DFT results

With DFT (PBEsol), we obtain for the neutral F interstitial (F_i) in trigonal ordered ZnS0.5Se0.5 (P3m1) (biaxially strained by +3% in the (0001) plane, cell of 36 atoms) a calculated widest gap near the Fermi level of 1.555 eV and a calculated gap between filled and empty levels of 0.000 eV. Calculations on neutral antisite Si on the Ge sublattice (Si_Ge) in orthorhombic GeSi5 (Cmc21) (36 atoms per supercell) with PBE0@PBE yield a calculated widest gap near the Fermi level of 1.560 eV and a calculated gap between filled and empty levels of 1.560 eV. Calculations on GaAl3O6 (R3) with DFT-LDA yield a calculated widest gap near the Fermi level of 4.792 eV and a calculated gap between filled and empty levels of 4.792 eV. In experiments on GaAl3O6 (alloy, R-3c), the band gap is 7.88 eV (film, XPS energy-loss onset). Calculations on NaLiCr2F8 (Immm) with HSE06 hybrid DFT yield a calculated widest gap near the Fermi level of 5.044 eV, a calculated gap between filled and empty levels of 5.044 eV and a largest spin moment on one atom of 2.392 μB. Calculations on neutral interstitial O (O_i) in monoclinic CuCrO2 (C2/m) (32 atoms per supercell) with HSE06 hybrid DFT (remark: doubtful) yield a calculated widest gap near the Fermi level of 1.227 eV. Experiment gives undoped CuCrO2 (R-3m) a band gap of 3.2 eV. Calculations on CdZnS2 (Cmc21) (under -2% of biaxial strain in the (10-10) plane (on the ordered crystal's own axes)) with BLYP yield a calculated widest gap near the Fermi level of 1.376 eV and a calculated gap between filled and empty levels of 1.376 eV. Calculations on MnSiO4 (Cmmm) with DFT (PBE) yield a calculated widest gap near the Fermi level of 0.570 eV and a calculated gap between filled and empty levels of 0.570 eV. With PBE+D3, we obtain for trigonal ordered In0.75Ga0.25Se (P3m1) a calculated widest gap near the Fermi level of 0.406 eV and a calculated gap between filled and empty levels of 0.406 eV. Calculations on HfTi3O8 (C222) with DFT (PBEsol) yield a calculated widest gap near the Fermi level of 2.265 eV and a calculated gap between filled and empty levels of 2.265 eV. Calculations on Sb substituting for Mg (Sb_Mg) in rhombohedral InGaMgO4 (R3m) (substitution level 1/4) with optB88-vdW yield a calculated widest gap near the Fermi level of 0.688 eV and a calculated gap between filled and empty levels of 0.000 eV. Calculations on Se substituting for N in AlN (F-43m) (1 in 16) with DFT (PBEsol) (remark: doubtful) yield a calculated widest gap near the Fermi level of 2.065 eV. Measurements on undoped AlN (zincblende, F-43m) find a band gap of 5.34 eV. Calculations on Sn substituting for As (Sn_As) in monoclinic K2GeAs2 (C2/c) (substitution level 1/12) with r2SCAN meta-GGA yield a calculated widest gap near the Fermi level of 0.667 eV and a calculated gap between filled and empty levels of 0.667 eV. Calculations on Br substituting for Se (Br_Se) (next to 3 Cu) in hexagonal LiNa2CuSe2 (P-6m2) (substitution level 1/18) with PW91 yield a calculated widest gap near the Fermi level of 0.382 eV and a calculated gap between filled and empty levels of 0.000 eV. With HSE06@PBE, we obtain for neutral antisite Cd on the Mg sublattice (Cd_Mg) (site 1 of 2) in monoclinic Mg2CdZn3O6 (Cm) (24 atoms per supercell) a calculated widest gap near the Fermi level of 2.203 eV and a calculated gap between filled and empty levels of 2.203 eV. With HSE06@PBE, we obtain for neutral interstitial I (I_i) in NaCl-type NaI (32 atoms per supercell) a calculated widest gap near the Fermi level of 2.255 eV, a calculated gap between filled and empty levels of 1.151 eV, a net spin moment of the cell of 1 μB and a largest spin moment on one atom of 0.218 μB. In the lab, undoped NaI (Fm-3m) shows a band gap of 5.9 eV (300 K, Tl-activated scintillator). Calculations on a neutral N-site vacancy (V_N) in trigonal Li2MnN2 (P-3m1) (45 atoms per supercell) with PBE0 (remark: doubtful) yield a calculated widest gap near the Fermi level of 0.735 eV and a calculated gap between filled and empty levels of 0.000 eV. Calculations on N substituting for O (N_O) (site 2 of 5) in monoclinic ordered Ge0.5Si0.5O2 (C2) (substitution level 1/24) with HSE06@PBE (remark: doubtful) yield a calculated widest gap near the Fermi level of 3.228 eV. With WC, we obtain for a neutral As-site vacancy (V_As) in GaAs (32 atoms per supercell) a calculated widest gap near the Fermi level of 0.418 eV and a calculated gap between filled and empty levels of 0.000 eV. Experiment gives undoped GaAs (cubic, F-43m) a band gap of 1.4 eV (298 K). With DFT (PBEsol), we obtain for As substituting for Te (site 3 of 3) in a sheet of Al2TeSe (16.7% As) a calculated widest gap near the Fermi level of 1.115 eV and a calculated gap between filled and empty levels of 0.072 eV. With r2SCAN meta-GGA, we obtain for Sn substituting for In in LiTl2InF6 (Fm-3m) (1 in 4) a calculated widest gap near the Fermi level of 2.850 eV and a calculated gap between filled and empty levels of 0.627 eV. With PBE0@PBE, we obtain for monoclinic As2Sb2Se3Te3 (Cm) a calculated widest gap near the Fermi level of 0.823 eV and a calculated gap between filled and empty levels of 0.823 eV. With AM05, we obtain for N substituting for O (N_O) (site 3 of 4) in monoclinic LaScSi2O7 (C2) (doped with 14.3% nitrogen) a calculated widest gap near the Fermi level of 3.004 eV and a calculated gap between filled and empty levels of 0.482 eV. With DFT (PBEsol), we obtain for the neutral H interstitial (H_i) in orthorhombic ordered Sn0.5Si0.5O2 (C2221) (24 atoms per supercell) a calculated widest gap near the Fermi level of 1.530 eV and a calculated gap between filled and empty levels of 0.445 eV. With PBE+D3(BJ), we obtain for a neutral Se-site vacancy (V_Se) (site 1 of 8) in trigonal ordered In0.125Ga0.875Se (P3m1) (48 atoms per supercell) a calculated widest gap near the Fermi level of 0.303 eV and a calculated gap between filled and empty levels of 0.303 eV. Calculations on trigonal GeSi2C3 (P3m1) with PBE0 yield a calculated widest gap near the Fermi level of 3.544 eV and a calculated gap between filled and empty levels of 3.544 eV. With DFT-LDA, we obtain for Sn substituting for Ga (Sn_Ga) (site 1 of 2) in monoclinic ordered Ga0.4Al0.6As (Cm) (substitution level 1/6) a calculated widest gap near the Fermi level of 0.584 eV and a calculated gap between filled and empty levels of 0.000 eV. With HSE06@PBE, we obtain for neutral antisite As on the P sublattice (As_P) (next to 3 Al and 1 In) in trigonal InAl2P2As (P3m1) (24 atoms per supercell) a calculated widest gap near the Fermi level of 1.349 eV and a calculated gap between filled and empty levels of 1.349 eV. Calculations on a neutral Si-site vacancy (V_Si) in orthorhombic MgZnSiO4 (Imma) (28 atoms per supercell) with DFT (PBEsol) yield a calculated widest gap near the Fermi level of 2.702 eV and a calculated gap between filled and empty levels of 0.000 eV. With r2SCAN meta-GGA, we obtain for PbSn2SSe2 (P3m1) a calculated widest gap near the Fermi level of 0.326 eV and a calculated gap between filled and empty levels of 0.326 eV. With HSE06@PBE, we obtain for W substituting for Ta (site 1 of 2) in LaYTa2O8 (P2) (1 in 4) a calculated widest gap near the Fermi level of 3.424 eV, a calculated gap between filled and empty levels of 1.718 eV, a net spin moment of the cell of 1 μB and a largest spin moment on one atom of 0.627 μB. Calculations on cubic AlB3P4 (P-43m) with HSE06 hybrid DFT yield a calculated widest gap near the Fermi level of 1.625 eV and a calculated gap between filled and empty levels of 1.625 eV. With DFT (PBE), we obtain for the neutral Li interstitial (Li_i) in γ-Ge3N4 (Fd-3m) (28 atoms per supercell) a calculated widest gap near the Fermi level of 1.915 eV and a calculated gap between filled and empty levels of 0.000 eV.